Calculated properties

At the PW91 level, rock-salt SrTe in Fm3̄m (-2% [001] uniaxial strain) shows an atomic volume of 37.2 Å³/atom.

According to DFT (PBEsol), InGaN2 in P-4m2 (-2% biaxial strain in the (110) plane) has an atomic volume of 13.1 Å³/atom.

According to CHGNet 0.3.0 (machine-learned potential), tetragonal SrC₂ (+2% [110] uniaxial strain) has an atomic volume of 19.5 Å³/atom. Experiment gives unstrained SrC2 (I4/mmm) a volume of 19.09 Å³/atom (diffraction).

According to DFT-LDA, Ti2CSn MAX phase in P63/mmc (-2% uniaxial strain along [0001]) has an atomic volume of 14.1 Å³/atom.

According to PW91, zinc-blende CdSe in F4̄3m (-0.8% [001] uniaxial strain) has an atomic volume of 29.7 Å³/atom. In the lab, unstrained CdSe (P63mc) shows a volume of 28.05 Å³/atom (diffraction).

At the PET-OMAD-S (machine-learned potential) level, CsCl-type LiMg shows an atomic volume of 19.8 Å³/atom.

At the PW91 level, trigonal Pt₂Al₃ in P3̄m1 shows an atomic volume of 16.4 Å³/atom.

According to r2SCAN meta-GGA, B2 ScCd in Pm3̄m has an atomic volume of 21.9 Å³/atom.

At the r2SCAN meta-GGA level, orthorhombic HfTiGe₂Si₂ in F222 shows an atomic volume of 15.9 Å³/atom.

At the DFT (PBEsol) level, Zn2STe in P3m1 (+3% biaxial strain in the (0001) plane) shows an atomic volume of 24.4 Å³/atom.

According to PET-OMAD-S (machine-learned potential), rhombohedral MgGeO₂ in R3̄m has an atomic volume of 11.2 Å³/atom.

According to DFT (PBE), B11 TiAg in P4/nmm has an atomic volume of 17.5 Å³/atom. Experimentally, TiAg (P4/mmm) has a volume of 17.17 Å³/atom (diffraction).

At the rSCAN level, A15 Nb₃Ga in Pm3̄n shows an atomic volume of 17.4 Å³/atom. As measured, it has a volume of 17.21 Å³/atom (diffraction).

At the vdW-DF-cx level, trigonal TiNbB in P3m1 shows an atomic volume of 14.1 Å³/atom.

At the DFT (PBEsol) level, A15 Mo3Ga in Pm-3n shows an atomic volume of 14.8 Å³/atom. As measured, it has a volume of 15.06 Å³/atom (40 K, diffraction).

At the DFT-LDA level, trigonal CaCd₂P₂ in P3̄m1 ((0001) biaxial strain, ε = +2.4%) shows an atomic volume of 21.5 Å³/atom. In the lab, unstrained CaCd2P2 (P-3m1) shows a volume of 22.28 Å³/atom (diffraction).

According to DFT (PBE), rock-salt TaC in Fm3̄m ((001) biaxial strain, ε = -1.6%) has an atomic volume of 10.9 Å³/atom. Measurements on unstrained TaC (Fm-3m) find a volume of 11.04 Å³/atom (diffraction).

At the r2SCAN meta-GGA level, WMoC2 in P-6m2 shows an atomic volume of 10.4 Å³/atom.

At the DFT (PBE) level, tetragonal MgZnO₂ in P4̄m2 ((100) biaxial strain, ε = +1.6%) shows an atomic volume of 12.5 Å³/atom.

At the PBE+D3(BJ) level, rutile MgF₂ in P4₂/mnm (-1% [001] uniaxial strain) shows an atomic volume of 11.0 Å³/atom. Experiment gives unstrained MgF2 (P42/mnm) a volume of 10.73 Å³/atom (diffraction).

At the PW91 level, AlB2-type ZrB₂ shows an atomic volume of 10.2 Å³/atom. Experimentally, it has a volume of 10.18 Å³/atom (diffraction).

At the r2SCAN meta-GGA level, c-BN (-1% [110] uniaxial strain) shows an atomic volume of 5.9 Å³/atom. Measurements on unstrained BN (F-43m) find a volume of 5.91 Å³/atom (diffraction).

According to SCAN, nickeline (NiAs) has an atomic volume of 13.8 Å³/atom. Experimentally, it has a volume of 14.07 Å³/atom (diffraction).

At the DFT-LDA level, cristobalite-type BPO₄ in I4̄ ((001) biaxial strain, ε = +1%) shows an atomic volume of 10.3 Å³/atom. As measured, unstrained BPO4 (I-4) has a volume of 10.38 Å³/atom (diffraction).

At the WC level, rhombohedral NaN₃ in R3̄m (starting from the R3̄m structure) shows an atomic volume of 14.6 Å³/atom.

At the PBE+D3 level, cubic GaAs (at p = 1.5 GPa) shows an atomic volume of 22.7 Å³/atom. Experimentally, GaAs (F-43m) at ambient pressure has a volume of 22.59 Å³/atom (diffraction).

According to MACE-MPA-0 (machine-learned potential), rock-salt ScAs in Fm-3m has an atomic volume of 20.7 Å³/atom. Experimentally, ScAs (Fm-3m) has a volume of 20.39 Å³/atom (diffraction).

At the DFT (PBEsol) level, rutile-type RuO₂ ((001) biaxial strain, ε = +3%) shows an atomic volume of 10.6 Å³/atom. When unstrained RuO2 (P42/mnm) is measured, the volume is 10.45 Å³/atom (diffraction).

According to rigid-ion Morse (force field), tetragonal TiSiO₄ in I4̄m2 (+2.4% [110] uniaxial strain) has an atomic volume of 10.2 Å³/atom.

At the DFT (PBEsol) level, NaCl-type BaS (at p = 2 GPa) shows an atomic volume of 30.6 Å³/atom. Experimentally, BaS (Fm-3m) at ambient pressure has a volume of 32.58 Å³/atom (diffraction).

According to DFT (PBEsol), beta-SiC (-1% [110] uniaxial strain) has an atomic volume of 10.3 Å³/atom. Experiment gives unstrained SiC (F-43m) a volume of 10.35 Å³/atom (diffraction).

According to PET-MAD-S 1.6 (machine-learned potential), argutite (GeO₂) has an atomic volume of 9.3 Å³/atom. As measured, it has a volume of 9.22 Å³/atom (diffraction).